Relaxed structures from a DFT study of interstitial Ag in As2Se3 (P21/c)

They can include metastable forms and reference structures, such as a clean host or a free molecule. Learned potentials proposed many of the starting structures, and made any amorphous part.

A periodic cell (AgAs48Se72, charge +2, net moment 1 μB), relaxed in r2SCAN+rVV10:
121
Lattice="0.1042 9.9959 12.0943 -0.1042 9.9959 -12.0943 -12.9675 9.9959 -0.0064" pbc="T T T"
Se -2.541 12.02 -10.637
Se -6.415 15.9 -10.224
As -11.331 18.037 -9.246
As -3.96 13.018 -8.912
Se -4.552 10.895 -7.928
Se -0.231 10.901 -7.931
Se -12.732 17.038 -7.498
Se -8.42 17.04 -7.517
Se -6.699 13.785 -7.244
Se -2.388 13.797 -7.243
As -6.056 11.724 -6.195
As -1.741 11.732 -6.212
As -10.404 21.72 -6.233
As -2.693 8.261 -5.904
As -11.311 18.243 -5.909
As -7.012 18.266 -5.931
Se -2.052 6.2 -4.855
Se -10.629 16.178 -4.873
Se -6.427 16.196 -4.86
Se -2.04 16.181 -4.873
Se -8.987 12.943 -4.607
Se -4.665 12.964 -4.602
Se -0.351 12.976 -4.605
Se -9.005 22.959 -4.622
Se -4.197 9.091 -4.172
Se -12.809 19.069 -4.166
Se -8.515 19.113 -4.184
Se -4.218 19.062 -4.171
As -8.984 16.938 -3.281
As -4.789 6.968 -3.188
As -0.48 6.96 -3.189
As -4.808 16.939 -3.192
As -0.473 16.956 -3.192
As -10.386 11.942 -2.859
As -6.068 11.956 -2.864
As -1.803 11.994 -2.906
As -6.004 21.941 -2.888
As -10.472 22.017 -2.942
Se -2.335 4.084 -1.875
Se -10.974 14.068 -1.888
Se -6.655 14.077 -1.876
Se -2.36 14.108 -1.893
Se -11.012 24.122 -1.91
Se -6.209 7.966 -1.463
Se -6.202 17.937 -1.453
Se -1.891 17.957 -1.466
Se -1.86 7.999 -1.446
Se -10.517 17.749 -1.439
Se -8.814 21.167 -1.316
Se -0.167 1.185 -1.177
Se -8.799 11.172 -1.195
Se -4.48 11.194 -1.194
Se -0.243 11.25 -1.171
Se -4.47 21.181 -1.187
As -12.482 13.244 -0.155
As -3.858 13.258 -0.153
As -12.572 23.352 -0.205
As -3.829 3.251 -0.138
As -8.162 13.228 -0.146
As -8.177 23.21 -0.144
Ag -10.805 19.988 -0.004
As -4.818 6.738 0.134
As -0.469 6.768 0.139
As -4.787 16.722 0.147
As -0.482 16.753 0.141
As -9.133 26.731 0.142
As -9.042 16.62 0.194
Se -8.48 8.802 1.171
Se -4.176 8.8 1.182
Se -8.403 18.727 1.166
Se -4.167 18.787 1.189
Se -12.812 28.804 1.184
Se -12.798 18.807 1.305
Se -11.085 12.024 1.449
Se -2.445 12.043 1.447
Se -6.785 21.98 1.441
Se -11.096 22.226 1.428
Se -6.754 12.023 1.462
Se -1.945 5.945 1.884
Se -10.603 15.85 1.899
Se -6.283 15.871 1.889
Se -1.99 15.905 1.871
Se -10.64 25.907 1.875
As -6.904 8.036 2.838
As -2.642 8.04 2.883
As -11.142 17.955 2.931
As -6.843 17.985 2.902
As -2.578 18.026 2.858
As -12.508 13.023 3.169
As -8.174 13.024 3.187
As -3.838 13.042 3.187
As -8.165 23.019 3.183
As -12.63 23.037 3.269
Se -8.768 10.898 4.163
Se -4.428 10.92 4.165
Se -0.132 10.867 4.179
Se -8.805 20.907 4.155
Se -4.021 7.002 4.603
Se -12.609 17.015 4.612
Se -8.294 17.004 4.6
Se -3.98 17.018 4.596
Se -10.939 13.794 4.849
Se -6.606 13.798 4.867
Se -2.218 13.785 4.854
Se -10.984 23.799 4.86
As -5.933 11.744 5.895
As -1.634 11.715 5.926
As -10.303 21.733 5.897
As -2.608 8.24 6.193
As -6.904 18.249 6.206
As -11.21 18.255 6.222
Se -10.57 16.186 7.234
Se -6.257 16.185 7.237
Se -0.227 12.94 7.511
Se -4.522 12.982 7.485
Se -12.742 19.082 7.92
Se -8.414 19.079 7.926
As -9 16.956 8.914
As -1.639 11.948 9.251
Se -6.597 14.038 10.207
Se -10.425 17.956 10.633

A periodic cell (AgAs48Se72, charge +1), relaxed in r2SCAN+rVV10:
121
Lattice="0.1042 9.9959 12.0943 -0.1042 9.9959 -12.0943 -12.9675 9.9959 -0.0064" pbc="T T T"
Se -2.517 12.012 -10.63
Se -6.454 15.903 -10.233
As -11.359 18.061 -9.236
As -3.935 13.018 -8.91
Se -4.507 10.894 -7.914
Se -0.19 10.901 -7.913
Se -12.764 17.041 -7.506
Se -8.443 17.02 -7.513
Se -6.671 13.792 -7.237
Se -2.37 13.799 -7.235
As -6.021 11.738 -6.194
As -1.705 11.746 -6.201
As -10.358 21.734 -6.222
As -2.727 8.258 -5.899
As -11.352 18.239 -5.897
As -7.044 18.244 -5.913
Se -2.078 6.204 -4.855
Se -10.699 16.167 -4.881
Se -6.389 16.18 -4.88
Se -2.062 16.194 -4.871
Se -8.954 12.95 -4.593
Se -4.637 12.969 -4.586
Se -0.323 12.99 -4.593
Se -8.965 22.98 -4.619
Se -4.241 9.102 -4.178
Se -12.859 19.078 -4.164
Se -8.558 19.055 -4.167
Se -4.25 19.08 -4.17
As -9.057 16.878 -3.261
As -4.815 6.978 -3.183
As -0.503 6.961 -3.187
As -4.819 16.947 -3.193
As -0.503 16.973 -3.187
As -10.358 11.931 -2.863
As -6.033 11.95 -2.853
As -1.761 12.002 -2.89
As -10.401 22.015 -2.925
As -5.994 21.964 -2.879
Se -2.297 4.092 -1.86
Se -10.928 14.059 -1.877
Se -6.623 14.071 -1.865
Se -2.335 14.118 -1.885
Se -10.95 24.126 -1.899
Se -6.232 7.984 -1.462
Se -10.543 17.732 -1.464
Se -6.238 17.935 -1.464
Se -1.915 17.984 -1.466
Se -1.888 7.998 -1.448
Se -8.756 21.209 -1.289
Se -0.147 1.188 -1.18
Se -8.782 11.166 -1.19
Se -4.45 11.194 -1.178
Se -0.2 11.271 -1.151
Se -4.455 21.186 -1.187
As -12.446 13.235 -0.152
As -12.52 23.374 -0.192
As -3.803 3.245 -0.136
As -8.133 13.216 -0.143
As -3.824 13.257 -0.142
As -8.119 23.249 -0.148
Ag -10.804 19.995 0.005
As -0.526 6.745 0.149
As -4.843 6.755 0.138
As -4.82 16.734 0.145
As -0.511 16.777 0.144
As -9.168 26.752 0.147
As -9.095 16.615 0.185
Se -8.499 8.811 1.181
Se -4.192 8.806 1.189
Se -8.443 18.721 1.151
Se -4.195 18.798 1.18
Se -12.83 28.823 1.185
Se -12.859 18.781 1.284
Se -6.759 21.996 1.45
Se -11.06 12.016 1.462
Se -6.731 12.008 1.468
Se -2.407 12.057 1.468
Se -11.07 22.262 1.46
Se -2.025 5.917 1.88
Se -10.664 15.864 1.892
Se -6.311 15.874 1.888
Se -2.021 15.922 1.867
Se -10.686 25.929 1.873
As -6.932 8.031 2.852
As -2.652 8.029 2.881
As -11.214 17.975 2.92
As -6.884 17.99 2.893
As -2.611 18.042 2.855
As -12.481 13.025 3.177
As -8.143 13.02 3.188
As -3.828 13.044 3.196
As -8.142 23.032 3.189
As -12.556 23.112 3.258
Se -8.729 10.895 4.173
Se -4.397 10.91 4.172
Se -0.089 10.938 4.168
Se -8.755 20.91 4.159
Se -4.043 7.012 4.602
Se -12.648 17.01 4.614
Se -8.324 17.003 4.595
Se -4.007 17.022 4.588
Se -10.913 13.796 4.855
Se -6.583 13.798 4.872
Se -2.258 13.812 4.882
Se -10.915 23.823 4.878
As -5.902 11.746 5.9
As -1.602 11.748 5.915
As -10.261 21.75 5.892
As -2.641 8.25 6.197
As -6.939 18.246 6.203
As -11.256 18.255 6.217
Se -10.596 16.196 7.233
Se -6.275 16.193 7.236
Se -4.499 12.984 7.494
Se -0.203 12.971 7.515
Se -12.781 19.099 7.916
Se -8.454 19.09 7.915
As -9.028 16.967 8.912
As -1.61 11.964 9.244
Se -6.515 14.081 10.216
Se -10.448 17.976 10.628

A periodic cell (AgAs48Se72, charge -1), relaxed in r2SCAN+rVV10:
121
Lattice="0.1042 9.9959 12.0943 -0.1042 9.9959 -12.0943 -12.9675 9.9959 -0.0064" pbc="T T T"
Se -2.444 11.952 -10.634
Se -6.558 15.936 -10.256
As -11.476 17.936 -9.201
As -3.748 12.961 -8.841
Se -4.425 10.86 -7.864
Se -12.845 16.814 -7.514
Se -8.536 16.979 -7.487
Se -12.865 20.436 -7.369
Se -2.103 13.586 -7.204
Se -6.581 13.792 -7.23
As -5.931 11.747 -6.165
As -10.371 21.673 -6.127
As -1.51 11.485 -6.028
As -2.698 8.149 -5.886
As -11.53 18.198 -5.942
As -7.155 18.254 -5.906
Se -6.466 16.209 -4.857
Se -2.109 16.213 -4.917
Se -2.155 6.087 -4.773
Se -10.856 16.115 -4.781
Se -8.834 12.962 -4.624
Se -4.535 13.001 -4.591
Se -8.947 23.042 -4.558
Se -0.221 12.958 -4.503
Se -0.057 8.98 -4.199
Se -4.248 9.074 -4.217
Se -8.699 19.079 -4.228
Se -4.295 19.1 -4.179
As -4.905 6.999 -3.182
As -9.262 16.945 -3.202
As -4.882 16.973 -3.198
As -0.555 16.966 -3.215
As -0.543 6.857 -3.144
As -10.25 11.986 -2.89
As -5.968 12.022 -2.869
As -1.658 12.007 -2.799
As -10.318 22.013 -2.849
As -6.034 22.001 -2.829
Se -10.813 14.117 -1.931
Se -2.273 4.088 -1.796
Se -6.544 14.124 -1.841
Se -2.249 14.12 -1.792
Se -10.906 24.108 -1.793
Se -1.96 8.035 -1.499
Se -6.363 8.06 -1.515
Se -10.617 18.001 -1.455
Se -6.253 17.995 -1.459
Se -1.946 17.992 -1.483
Se -0.029 1.244 -1.167
Se -8.663 11.203 -1.235
Se -4.418 11.213 -1.193
Se -8.745 21.205 -1.174
Se -4.464 21.177 -1.171
Se -0.107 11.2 -1.125
As -3.771 3.203 -0.085
As -3.793 13.247 -0.104
As -12.274 13.292 -0.128
As -8.102 13.255 -0.141
As -12.42 23.239 -0.086
As -8.101 23.239 -0.101
As -4.989 6.848 0.105
As -0.609 6.848 0.109
As -9.16 16.828 0.105
As -4.854 16.759 0.134
As -0.552 16.763 0.12
As -9.23 26.76 0.127
Se -8.649 8.819 1.212
Se -4.406 8.91 1.19
Se -4.187 18.79 1.214
Se -12.907 18.858 1.202
Se -8.473 18.86 1.18
Se -12.897 28.789 1.217
Se -10.833 12.053 1.357
Se -6.736 12.028 1.488
Se -2.413 12 1.503
Se -11.017 22.006 1.507
Se -6.672 22.025 1.481
Se -2.332 6.064 1.722
Se -6.385 15.901 1.839
Se -2.067 15.865 1.821
Se -10.691 15.957 1.846
Se -10.744 25.86 1.824
As -2.819 8.169 2.844
As -11.255 18.11 2.806
Ag -0.307 5.103 2.915
As -7.072 8.035 2.876
As -6.936 18.02 2.85
As -2.618 17.966 2.88
As -12.339 12.791 3.134
As -8.172 13.016 3.224
As -3.814 13.019 3.227
As -12.417 23.028 3.23
As -8.065 23.027 3.21
Se -8.704 10.884 4.239
Se -4.424 10.914 4.238
Se -0.046 10.914 4.23
Se -8.654 20.898 4.182
Se -4.11 7.062 4.592
Se -8.382 17.023 4.561
Se -4.032 16.951 4.597
Se -12.712 17.226 4.57
Se -10.922 13.713 4.8
Se -6.575 13.816 4.872
Se -2.233 13.795 4.888
Se -10.842 23.79 4.896
As -1.571 11.751 5.946
As -10.153 21.733 5.911
As -5.948 11.783 5.954
As -2.695 8.285 6.18
As -6.978 18.232 6.168
As -11.246 18.307 6.232
Se -10.657 16.191 7.187
Se -6.345 16.185 7.234
Se -4.516 12.995 7.537
Se -0.162 12.967 7.535
Se -12.805 19.102 7.923
Se -8.499 19.064 7.896
As -9.103 16.939 8.891
As -1.535 11.976 9.296
Se -6.477 14.118 10.291
Se -10.509 17.984 10.604

A periodic cell (AgAs24Se36, charge +1), relaxed in r2SCAN+rVV10 with forces of up to 0.10 eV/Å left:
61
Lattice="0 9.9959 0 0.1042 0 12.0943 12.9675 0 0.0064" pbc="T T T"
As 3.77 6.715 0.094
As 8.159 6.709 0.111
As 12.341 6.68 0.099
Se 4.693 8.739 1.056
Se 12.931 8.743 1.147
Se 8.773 8.771 1.161
Se 10.584 1.993 1.483
Se 6.259 2.058 1.496
Se 1.919 2.306 1.486
Se 2.291 5.944 1.847
Se 6.652 5.858 1.848
Se 10.857 5.857 1.857
Ag 2.94 0.104 2.405
As 1.497 7.987 2.818
As 6.146 7.967 2.882
As 10.307 7.987 2.864
As 9.154 3.016 3.188
As 0.412 3.121 3.236
As 4.926 3.119 3.251
Se 8.582 0.899 4.21
Se 12.892 0.947 4.168
Se 4.396 1.015 4.374
Se 4.625 7.053 4.547
Se 0.222 7.005 4.622
Se 8.908 6.986 4.598
Se 6.51 3.849 4.903
Se 10.69 3.799 4.887
Se 2.026 3.872 4.88
As 11.357 1.733 5.904
As 2.681 1.845 5.958
As 7.141 1.791 5.965
As 10.327 8.232 6.175
As 1.687 8.252 6.184
As 6.021 8.253 6.183
Se 2.359 6.2 7.216
Se 6.644 6.194 7.225
Se 11.05 6.173 7.179
Se 12.763 2.934 7.521
Se 4.096 3.023 7.55
Se 8.545 3.002 7.57
Se 0.186 9.084 7.909
Se 4.489 9.109 7.882
Se 8.848 9.058 7.913
As 8.252 6.922 8.874
As 12.563 6.949 8.889
As 3.92 6.992 8.889
As 11.365 1.893 9.235
As 7.087 1.978 9.247
As 2.711 1.98 9.271
Se 10.813 4.031 10.224
Se 2.057 4.097 10.223
Se 6.519 4.097 10.254
Se 6.861 7.932 10.597
Se 11.09 7.928 10.577
Se 2.501 7.988 10.624
Se 12.948 1.144 10.922
Se 4.303 1.249 10.94
Se 8.613 1.17 10.94
As 0.472 3.273 11.869
As 9.295 3.217 11.969
As 4.983 3.3 11.97

A periodic cell (AgAs24Se36, charge +1), relaxed in r2SCAN+rVV10 with forces of up to 0.11 eV/Å left:
61
Lattice="0 9.9959 0 0.1042 0 12.0943 12.9675 0 0.0064" pbc="T T T"
As 8.073 6.683 0.161
As 12.554 6.705 0.248
As 3.767 6.802 0.151
Se 8.755 8.73 1.186
Se 0.067 8.833 1.207
Se 4.441 8.844 1.195
Se 6.287 2.029 1.513
Se 10.644 1.954 1.478
Se 2.042 2.053 1.539
Se 10.982 5.845 1.893
Se 6.534 5.88 1.872
Se 2.242 5.979 1.883
As 5.97 8.007 2.87
As 10.33 7.962 2.85
As 1.668 8.105 2.883
As 0.584 3.045 3.231
As 9.233 2.95 3.218
As 4.915 3.061 3.235
Se 8.641 0.838 4.224
Se 4.298 0.941 4.213
Se 12.978 0.904 4.213
Se 8.926 6.917 4.558
Se 0.295 7.038 4.6
Se 4.52 6.984 4.556
Se 2.118 3.828 4.919
Se 6.532 3.786 4.878
Se 10.773 3.763 4.899
As 7.123 1.721 5.925
As 11.465 1.72 5.934
As 2.816 1.773 5.946
As 10.344 8.103 6.138
As 1.688 8.246 6.215
As 5.929 8.188 6.157
Se 6.522 6.123 7.226
Se 2.366 6.196 7.245
Se 10.986 6.095 7.256
Se 4.234 3.018 7.522
Se 12.903 2.995 7.499
Se 8.528 2.921 7.555
Se 8.641 8.946 7.735
Se 0.133 9.037 7.933
Se 4.485 9.099 7.904
As 8.114 6.856 8.873
As 12.61 6.862 8.886
As 3.895 6.997 8.941
As 7.037 1.996 9.242
As 2.837 2.009 9.252
As 11.65 2.03 9.314
Ag 10.227 9.938 9.534
Se 2.281 4.14 10.256
Se 6.528 4.111 10.266
Se 10.859 4.058 10.288
Se 11.119 7.696 10.647
Se 6.814 7.937 10.63
Se 2.474 8.029 10.646
Se 4.381 1.207 10.937
Se 0.203 1.247 10.97
Se 8.477 1.196 11.054
As 9.362 3.225 12.014
As 0.803 3.307 12.015
As 5.008 3.26 11.993

A periodic cell (AgAs24Se36, charge -1), relaxed in r2SCAN+rVV10 with forces of up to 0.11 eV/Å left:
61
Lattice="0 9.9959 0 0.1042 0 12.0943 12.9675 0 0.0064" pbc="T T T"
As 8.139 6.695 0.167
As 4.109 6.928 0.185
As 12.031 7.297 0.422
Se 0.508 9.139 1.2
Se 8.751 8.681 1.307
Se 4.66 8.97 1.274
Se 10.594 1.937 1.483
Se 6.275 2.17 1.475
Se 1.993 2.275 1.469
Se 2.523 5.991 1.843
Se 10.393 5.302 1.919
Se 6.52 5.893 1.852
As 10.345 7.505 2.789
As 1.893 8.129 2.837
As 6.18 8.026 2.937
As 0.507 3.136 3.201
As 9.219 3.066 3.194
As 4.905 3.135 3.252
Se 4.274 0.988 4.174
Se 12.935 0.959 4.153
Se 8.637 0.79 4.261
Se 0.418 7.078 4.505
Se 4.688 7.014 4.613
Se 8.853 6.871 4.707
Se 10.756 3.749 4.922
Se 6.529 3.784 4.907
Se 2.07 3.886 4.904
As 7.147 1.672 5.907
As 11.422 1.669 5.912
As 2.737 1.799 5.88
As 10.292 8.169 6.146
As 1.771 8.25 6.176
As 6.143 8.201 6.182
Se 2.394 6.234 7.315
Se 6.668 6.158 7.311
Se 11.043 6.179 7.273
Se 8.544 2.908 7.537
Se 12.808 2.91 7.527
Se 4.17 2.964 7.511
Se 0.221 9.124 7.827
Se 4.615 9.124 7.864
Se 8.818 9.074 7.879
As 4.05 7.038 8.902
As 8.274 6.972 8.939
As 12.522 7.081 8.987
As 2.803 1.893 9.209
As 7.109 1.942 9.248
As 11.404 1.874 9.233
Se 2.011 4.024 10.118
Se 10.856 4.004 10.235
Se 6.56 4.103 10.207
Se 6.877 8.011 10.648
Se 11.063 8.199 10.555
Se 2.775 8.194 10.654
Se 8.631 1.12 10.937
Se 12.97 1.099 10.914
Se 4.332 1.278 10.964
Ag 1.187 6.189 11.51
As 0.546 3.225 11.91
As 5.006 3.367 11.926
As 9.335 3.18 11.96

A periodic cell (AgAs48Se72, charge -1), relaxed in r2SCAN+rVV10:
121
Lattice="0.1042 9.9959 12.0943 -0.1042 9.9959 -12.0943 -12.9675 9.9959 -0.0064" pbc="T T T"
As -9.014 16.834 -11.953
Se -12.599 19.152 -10.905
Se -2.5 12.05 -10.603
Se -6.394 15.885 -10.242
As -11.235 18.06 -9.305
As -3.918 13.034 -8.868
Se -4.518 10.899 -7.916
Se -0.198 10.957 -7.937
Se -12.734 17.049 -7.634
Se -8.394 16.982 -7.534
Se -6.7 13.779 -7.229
Se -2.369 13.816 -7.179
As -6.031 11.722 -6.192
As -1.665 11.748 -6.175
As -10.346 21.738 -6.206
As -2.829 8.265 -5.989
As -11.37 18.24 -5.988
As -7.023 18.215 -5.921
Se -2.101 6.238 -4.908
Se -10.745 16.196 -4.904
Se -6.42 16.166 -4.846
Se -2.073 16.229 -4.775
Se -8.973 13.007 -4.591
Se -4.644 12.964 -4.594
Se -0.286 12.952 -4.556
Se -8.937 22.913 -4.574
Se -12.869 19.097 -4.262
Se -4.268 9.103 -4.19
Se -8.567 19.083 -4.232
Se -4.318 19.087 -4.233
As -0.514 6.986 -3.255
As -4.822 6.974 -3.211
As -9.185 16.981 -3.221
As -4.867 16.987 -3.175
As -0.621 17.187 -3.043
As -6.05 11.974 -2.852
As -1.755 11.952 -2.869
As -10.32 21.837 -2.89
As -10.377 12.043 -2.834
As -6.01 21.956 -2.829
Se -6.625 14.112 -1.885
Se -10.935 14.181 -1.864
Se -2.325 4.131 -1.824
Se -2.275 14.072 -1.849
Se -10.973 23.945 -1.847
Se -6.196 7.99 -1.453
Se -1.91 7.985 -1.499
Se -10.588 18.02 -1.5
Se -6.316 18.006 -1.489
Se -2.087 18.357 -1.528
Se -0.207 11.089 -1.214
Se -4.468 11.181 -1.201
Se -8.798 11.267 -1.156
Se -8.759 21.136 -1.184
Se -0.08 1.294 -1.137
Se -4.469 21.21 -1.116
Ag -12.098 26.165 -0.718
As -3.809 3.279 -0.088
As -8.122 13.322 -0.122
As -3.826 13.25 -0.145
As -12.431 13.367 -0.112
As -12.525 23.123 -0.132
As -8.167 23.208 -0.137
As -4.782 6.755 0.125
As -0.501 6.781 0.111
As -4.953 16.726 0.107
As -9.194 16.795 0.123
As -1.042 17.376 0.414
Se -4.166 8.802 1.205
Se -8.316 8.875 1.23
Se -12.876 18.823 1.203
Se -8.574 18.834 1.212
Se -4.329 18.699 1.271
Se -2.466 12.006 1.47
Se -6.709 12.107 1.478
Se -10.98 12.232 1.494
Se -11.106 21.943 1.485
Se -6.769 22.004 1.483
Se -10.547 25.927 1.742
Se -1.999 5.899 1.837
Se -6.495 15.874 1.823
Se -10.703 15.941 1.854
Se -2.558 15.331 1.954
As -2.693 17.572 2.728
As -6.978 17.999 2.848
As -6.792 8.003 2.91
As -2.59 7.999 2.872
As -11.287 18.049 2.869
As -12.458 13.116 3.233
As -8.087 13.09 3.247
As -3.769 13.181 3.198
As -12.547 22.957 3.202
As -8.187 23.004 3.207
Se -8.736 10.941 4.153
Se -8.79 20.896 4.212
Se -4.297 10.851 4.297
Se -0.125 10.855 4.254
Se -3.978 6.94 4.587
Se -12.666 17.014 4.614
Se -8.374 16.985 4.602
Se -4.196 16.992 4.691
Se -10.96 23.797 4.844
Se -10.886 13.839 4.926
Se -6.494 13.765 4.918
Se -2.149 13.792 4.871
As -5.832 11.665 5.922
As -10.297 21.769 5.932
As -1.669 11.723 5.966
As -6.917 18.215 6.14
As -2.647 8.237 6.187
As -11.251 18.239 6.212
Se -6.34 16.177 7.269
Se -10.681 16.208 7.353
Se -0.237 13.003 7.546
Se -4.484 12.951 7.555
Se -8.418 19.104 7.87
Se -12.733 19.194 7.884
As -8.95 16.987 8.861
As -1.597 12.008 9.298
Se -6.551 14.075 10.244
Se -10.217 18.096 10.646

A periodic cell (AgAs24Se36, charge -1), relaxed in r2SCAN+rVV10 with forces of up to 0.17 eV/Å left:
61
Lattice="0 9.9959 0 0.1042 0 12.0943 12.9675 0 0.0064" pbc="T T T"
As 5.251 3.175 0.014
As 8.03 6.782 0.094
As 12.302 6.817 0.065
As 3.7 6.883 0.059
Se 8.675 8.834 1.166
Se 12.944 8.848 1.18
Se 4.328 8.856 1.233
Se 10.615 1.997 1.445
Se 1.835 1.834 1.465
Se 6.523 1.834 1.561
Se 1.985 6.02 1.632
Se 6.499 5.885 1.787
Se 10.834 5.901 1.796
Ag 3.502 3.931 1.854
As 10.227 8.005 2.821
As 5.893 7.958 2.857
As 1.544 8.068 2.863
As 0.495 2.884 3.241
As 9.232 3.038 3.182
As 5.18 2.714 3.335
Se 8.72 0.909 4.23
Se 12.868 0.805 4.262
Se 4.504 6.892 4.532
Se 8.833 6.998 4.54
Se 4.493 0.655 4.625
Se 0.204 6.972 4.568
Se 2.169 3.661 4.826
Se 10.858 3.834 4.811
Se 6.619 3.832 4.886
As 11.37 1.783 5.945
As 2.804 1.666 6.034
As 7.298 1.782 6.006
As 5.922 8.218 6.115
As 10.168 8.324 6.143
As 1.649 8.176 6.156
Se 2.272 6.13 7.227
Se 10.852 6.257 7.205
Se 6.435 6.139 7.281
Se 12.829 2.981 7.513
Se 8.749 3.125 7.457
Se 4.141 3.023 7.566
Se 8.563 9.142 7.702
Se 4.41 9.047 7.836
Se 0.138 9.085 7.84
As 8.049 6.814 8.89
As 3.857 6.936 8.882
As 12.427 6.998 8.853
As 11.387 1.983 9.21
As 7.203 2.374 9.177
As 2.859 2.004 9.379
Se 6.832 4.536 10.12
Se 10.929 4.102 10.273
Se 2.193 4.098 10.368
Se 2.44 8.075 10.549
Se 6.741 7.998 10.603
Se 11.009 8.04 10.552
Se 8.66 1.299 10.822
Se 12.953 1.132 10.858
Se 4.497 1.226 10.938
As 0.576 3.157 11.946
As 9.338 3.28 11.953

A periodic cell (AgAs24Se36, charge -1), relaxed in r2SCAN+rVV10 with forces of up to 0.12 eV/Å left:
61
Lattice="0 9.9959 0 0.1042 0 12.0943 12.9675 0 0.0064" pbc="T T T"
As 5.021 3.225 0.011
As 3.864 6.728 0.131
As 8.062 6.671 0.165
As 12.495 6.784 0.159
Se 0.199 8.855 1.145
Se 4.414 8.808 1.17
Se 8.753 8.761 1.16
Se 6.409 1.899 1.475
Se 10.551 2 1.515
Se 1.878 2.064 1.584
Se 6.532 5.84 1.788
Se 2.328 5.912 1.848
Se 10.968 5.938 1.861
As 1.769 8.061 2.817
As 10.332 8.065 2.827
As 5.984 8.172 2.89
As 9.036 2.985 3.183
As 0.404 3.084 3.284
As 4.855 2.497 3.379
Se 4.745 0.269 4.183
Se 8.656 0.859 4.268
Se 12.799 0.965 4.309
Se 0.27 7.123 4.502
Se 4.674 6.954 4.582
Se 8.934 7.045 4.551
Se 6.459 3.673 4.839
Se 10.574 3.892 4.849
Se 1.787 4.107 4.924
As 3.159 2.257 5.764
As 11.183 1.851 5.916
As 7.1 1.699 5.988
As 1.73 8.175 6.146
As 6.063 8.18 6.189
As 10.343 8.255 6.169
Se 6.751 6.122 7.23
Se 10.993 6.191 7.217
Ag 1.398 1.245 7.305
Se 2.335 6.142 7.26
Se 12.548 3.162 7.541
Se 8.49 2.985 7.572
Se 4.339 3.267 7.623
Se 0.107 9.002 7.802
Se 4.52 9.035 7.876
Se 8.851 9.077 7.914
As 3.939 6.941 8.904
As 12.55 6.903 8.939
As 8.262 6.955 8.922
As 7.092 1.95 9.293
As 11.287 2.026 9.327
As 2.941 2.188 9.278
Se 6.588 4.072 10.33
Se 10.747 4.12 10.354
Se 2.178 4.197 10.397
Se 2.556 7.977 10.605
Se 6.825 7.95 10.612
Se 11.177 7.971 10.63
Se 8.688 1.146 10.929
Se 12.98 1.228 10.885
Se 4.378 1.239 10.982
As 0.629 3.24 12.016
As 9.211 3.204 12.036

A periodic cell (AgAs48Se72, charge -1), relaxed in r2SCAN+rVV10:
121
Lattice="0.1042 9.9959 12.0943 -0.1042 9.9959 -12.0943 -12.9675 9.9959 -0.0064" pbc="T T T"
Se -2.542 11.972 -10.587
Se -6.525 15.828 -10.324
As -11.304 17.95 -9.259
As -4.022 12.987 -8.922
Se -4.534 10.873 -7.866
Se -0.276 10.915 -7.782
Se -12.741 16.905 -7.561
Se -8.403 16.969 -7.507
Se -6.653 13.788 -7.208
Se -2.487 13.842 -7.246
As -1.889 11.796 -6.175
As -6.038 11.737 -6.135
As -11.354 18.128 -5.962
As -2.728 8.187 -5.928
As -7.042 18.218 -5.9
Se -2.079 16.226 -4.867
Ag -11.604 21.169 -4.897
Se -2.104 6.137 -4.842
Se -10.724 16.121 -4.818
Se -6.416 16.157 -4.822
Se -4.635 12.977 -4.551
Se -0.516 13.083 -4.562
Se -8.939 12.978 -4.53
Se -12.988 18.978 -4.317
Se -4.221 9.075 -4.206
Se -8.596 19.071 -4.21
Se -4.243 19.091 -4.16
As -0.539 6.898 -3.151
As -4.842 6.967 -3.201
As -9.144 16.967 -3.181
As -4.829 16.959 -3.186
As -0.497 17 -3.194
As -10.147 22.235 -2.887
As -10.342 11.98 -2.783
As -6.031 11.967 -2.807
As -1.795 11.989 -2.775
As -5.982 21.975 -2.837
Se -2.279 4.083 -1.801
Se -10.954 14.093 -1.781
Se -6.599 14.09 -1.825
Se -2.342 14.098 -1.779
Se -10.94 24.226 -1.732
Se -6.258 7.961 -1.486
Se -1.922 7.953 -1.453
Se -10.575 17.984 -1.474
Se -6.236 17.959 -1.449
Se -1.899 17.983 -1.448
Se -0.064 11.212 -1.263
Se -4.426 11.167 -1.18
Se -8.718 21.22 -1.188
Se -4.422 21.156 -1.17
Se -0.103 1.186 -1.126
Se -8.758 11.214 -1.131
As -3.813 3.216 -0.101
As -3.842 13.202 -0.053
As -12.454 23.228 -0.112
As -8.042 23.233 -0.073
As -12.45 13.228 -0.048
As -8.058 13.244 -0.042
As -4.904 6.669 0.139
As -9.201 16.744 0.128
As -4.846 16.708 0.139
As -0.479 16.747 0.127
As -9.088 26.701 0.094
As -0.507 6.752 0.159
Se -8.598 8.781 1.193
Se -4.25 8.763 1.162
Se -12.831 18.828 1.151
Se -8.499 18.793 1.165
Se -4.187 18.755 1.199
Se -12.799 28.775 1.206
Se -6.601 11.976 1.396
Se -2.385 11.964 1.479
Se -6.71 21.92 1.517
Se -11.047 21.992 1.473
Se -11.08 12.031 1.585
Se -1.995 15.87 1.837
Se -10.639 25.843 1.799
Se -2.006 5.921 1.89
Se -10.671 15.929 1.882
Se -6.361 15.863 1.856
As -2.658 8.058 2.822
As -6.945 17.986 2.841
As -11.262 18.076 2.835
As -6.985 8.142 2.863
As -2.607 17.966 2.858
As -3.78 12.971 3.236
As -12.433 23.012 3.215
As -8.114 22.975 3.218
As -12.561 13.038 3.284
As -8.082 12.545 3.351
Se -8.199 10.302 4.124
Se -0.052 10.906 4.227
Se -8.721 20.874 4.238
Se -4.279 10.846 4.25
Se -4.039 7.06 4.581
Se -4.024 16.946 4.57
Se -8.354 16.996 4.577
Se -12.731 17.166 4.566
Se -6.446 13.672 4.807
Se -2.185 13.799 4.873
Se -11.192 14.096 4.905
Se -10.84 23.792 4.871
As -9.742 12.287 5.732
As -5.819 11.699 5.967
As -1.563 11.758 5.957
As -10.228 21.749 5.959
As -6.942 18.237 6.149
As -2.638 8.285 6.183
As -11.282 18.302 6.178
Se -10.654 16.233 7.22
Se -6.284 16.184 7.195
Se -4.441 12.983 7.555
Se -0.165 12.993 7.563
Se -8.615 13.336 7.601
Se -12.776 19.131 7.923
Se -8.428 19.102 7.882
As -9.04 16.989 8.871
As -1.564 11.972 9.292
Se -6.407 14.088 10.314
Se -10.409 17.99 10.617
